First-principles data

According to DFT (PBEsol), a freestanding sheet of InI3 (remark: without LO-TO splitting) has a maximum zone-center phonon frequency (no LO-TO splitting) of 175 cm^-1.
According to DFT (PBEsol), PtNiS2 (Pmmm) (-1.5% isotropic strain within the (001) plane) has a density of states within about 0.2 eV of the Fermi energy of 0.202 states/eV per atom, a ΔE vs. the undeformed cell of 3.900 meV per atom and an average in-plane stress (tensile positive) of -2.368 GPa.
At the DFT (PBE) level, Ta6CAsN4 (Pm) (+2% strain applied along the [100] axis) shows a volume of 13.1 Å³ per atom.
At the PET-OMAD-S (machine-learned potential) level, cubic SrNbO3 (-1.5% strain applied along the [110] axis) shows a volume of 12.9 Å³ per atom. In experiments on unstrained SrNbO3 (Pnma), the volume is 13.07 Å³/atom (diffraction).
At the DFT (PBEsol) level, Ru2GaP (P21) shows a lattice parameter a of 4.715 Å, a cell length b of 4.766 Å, a cell parameter along the c axis of 4.804 Å, a calculated density of 9.343 g cm⁻³, a ⟨d_NN⟩ of 2.340 Å and an angle β between the conventional lattice vectors a and c of 94.37 deg.
According to DFT (PBE), CaCuV4O12 (P-1) has a maximum distance from O to its first-shell neighbors of 2.328 Å.
At the DFT (PBE) level, spinel ZnCr2Se4 (-2.4% strain applied along the [111] axis) shows a net magnetic moment μ of 0.85 μ_B/atom. In experiments on unstrained ZnCr2Se4 (spinel, Fd-3m), the saturation moment per atom is 0.82 μB (in a saturating field, 5 K, magnetometry).
According to PET-OMAD-S (machine-learned potential), Al2BP3 (C2221) (C2221 order) has a volume of 17.0 Å³ per atom.